Computed values

When a neutral Sc vacancy (site 1 of 2) in Y2Sc4InN7 (C2/m) (42-atom cell) is calculated with DD-RSH-CAM, the computed widest gap near the Fermi level is 1.089 eV, the computed gap between filled and empty levels is 0.000 eV, the net spin moment of the cell is 3 μB and the largest spin moment on one atom is 0.470 μB.

When Hg3Zn3Se2S2Te2 (Cm, monoclinic) is calculated with DFT-HSE06, the formation energy is -0.49 eV/atom.

When neutral P_{Se} (site 1 of 2) in Sc4PSe2S (P2/m, monoclinic) (32 atoms per supercell) is calculated with DFT-PBEsol, the density of states within about 0.4 eV of the Fermi level is 0.433 states/eV per atom.

We ran r²SCAN+D3(BJ)-ATM on neutral Al_{Cu} in V2CuAl (P4/mmm, tetragonal) (32-atom host supercell, chemical potentials taken from the elemental phases) and found that its formation energy is -0.54 eV.

We ran DFT-r2SCAN on Co_{Ni} in normal spinel nickel aluminate (Co doping level: 25%) and found that its spin polarisation near the Fermi level is -100 %, its net spin moment of the cell is 9 μB and its largest spin moment on one atom is 2.543 μB.

We ran DFT-r2SCAN on Sr6Y3CdAg5 (Pmc21, orthorhombic) (middle one of the dopant pairs) (remark: doubtful: the cell, or its vacuum, may be too small for this result) and found that its interaction energy of the pair (negative for attraction) is -0.044 eV.

When Sn4Ge3Si5 (Pmm2, orthorhombic) is calculated with BEEF-vdW, the density of states within about 0.4 eV of the Fermi level is 0.097 states/eV per atom.

When a freestanding sheet of silver tetrachloroaurate (AgAuCl4) is calculated with WC, the ionization energy is 6.72 eV.

We ran DFT-HSE06 on a (11-20) slab of SrMgAg2Zn2 (P-3m1, trigonal) (d_slab = 6.8 Å) and found that its work function is 3.39 eV.

When B4PAs2Sb (R3m) is calculated with DFT-PBEsol, the lowest optical phonon at the zone centre (negative if imaginary) is 89.72 cm⁻¹.

We ran HISS on a (100) slab of Fe3Al4 (I4/mmm, tetragonal) (d_slab = 5.9 Å) (remark: doubtful: it includes the strain energy of another functional's geometry) and found that its surface energy is 1.63 J/m2.

We ran DFT-HSE06 on neutral Va_{Sb} in Ca3SbBr3 (Pm-3m, cubic) (28 atoms per supercell) and found that its computed widest gap near the Fermi level is 1.773 eV and its computed gap between filled and empty levels is 0.000 eV.

When a neutral O vacancy (next to 5 Mg and 1 Zn) in MgZnO2 (P2/m) (32-atom cell, from the pure elements) is calculated with BLYP (remark: doubtful: it includes the strain energy of another functional's geometry), the formation energy is 6.26 eV.

We ran HISS on C15 NbCr2 and found that its density of states within about 0.4 eV of the Fermi level is 0.573 states/eV per atom.

When neutral F_{i} in YScGa2N4 (P2/m, monoclinic) (32-atom host supercell, chemical potentials taken from the elemental phases) is calculated with r²SCAN+D3(BJ)+SOC, the formation energy is -0.47 eV.

We ran DFT-r2SCAN on I substituting for Te in Cd4MnSe4Te (I-4) (1 in 4) (remark: doubtful: the moment doesn't fit the electron count, so bands are partly filled on this k-mesh) and found that its net spin moment of the cell is 19.25 μB and its largest spin moment on one atom is 4.413 μB.

When YAG (YAG) is calculated with SevenNet-0 (machine-learned potential), the formation energy is -3.31 eV/atom. Experimentally, Y3Al5O12 (Ia-3d) has a formation enthalpy of -7177 kJ/mol (298 K, calorimetry).

We ran DFT (LDA) on Sc6SiSe5 (C2/m, monoclinic) and found that its computed band gap is 0.00 eV.

When La_{Ba} in ThCr2Si2-type BaCu2S2 (substitution level 1/5) is calculated with DFT (LDA) (remark: doubtful), the net spin moment of the cell is 0.406 μB and the largest spin moment on one atom is 0.090 μB.

We ran r²SCAN+D3(BJ) on HfTiSe2Te2 (P3m1) and found that its density of states within about 0.4 eV of the Fermi level is 0.366 states/eV per atom.

We ran DFT-PBEsol on a (100) slab of Zr6AuAg (I4/mmm, tetragonal) (d_slab = 11.2 Å) and found that its computed band gap is 0.00 eV.

We ran DFT-r2SCAN on neutral Va_{Te} in MoCu3Te4 (P-43m, cubic) (32 atoms per supercell) and found that its mean outward shift of the defect site's first shell of neighbours is -0.280 Å and its largest shift of a host atom is 0.354 Å.

When a neutral Ti-on-Cu antisite in TiRhPdCu (Pmmm) (32-atom cell) is calculated with AM05, the density of states within about 0.4 eV of the Fermi level is 0.587 states/eV per atom.

We ran DFT-r2SCAN on a neutral Sn vacancy in MgGaSnN3 (Cc) (36-atom cell) and found that its net spin moment of the cell is 4 μB and its largest spin moment on one atom is 0.694 μB.

We ran HSEsol on a (0001)-oriented film of La2Pd6P (approximately 11 Å thick, indexed in the ordered unit cell, with Ni on the outermost Pd sites) and found that its computed band gap is 0.00 eV.

When KInIBr2 (P1, triclinic) is calculated with DFT-HSE06, the computed band gap is 1.85 eV.

We ran DFT-HSE06 on a (100) slab of Zr8Au (I4/mmm, tetragonal) (d_slab = 19.1 Å) and found that its work function is 3.38 eV.

We ran DFT-r2SCAN on Pt_{Pd} in Nb2Mn3Pd (P63/mmc, hexagonal) (substitution level 1/6) and found that its lattice constant a is 4.767 Å, its lattice constant c is 8.327 Å, its mean distance from the doped site to its 12 nearest neighbours is 2.685 Å and its change in volume per atom is 0.095 %.

When a (100) slab of Zn5STe4 (Imm2, orthorhombic) (d_slab = 4.2 Å) is calculated with DFT (LDA) (remark: doubtful: it includes the strain energy of another functional's geometry), the surface energy is 0.35 J/m2.

When YCuP (I41md, tetragonal) is calculated with mTASK, the computed band gap is 0.00 eV.

We ran DFT (LDA) on neutral Va_{Mg} in a sheet of MgSn3O4 (32 atoms per supercell) (remark: doubtful) and found that its ionization energy is 5.16 eV.

We ran DFT-HSE06 on Ni_{Pt} in pyrite platinum pernitride (substitution level 1/16) (remark: doubtful: it includes the strain energy of another functional's geometry) and found that its substitution energy is 0.33 eV.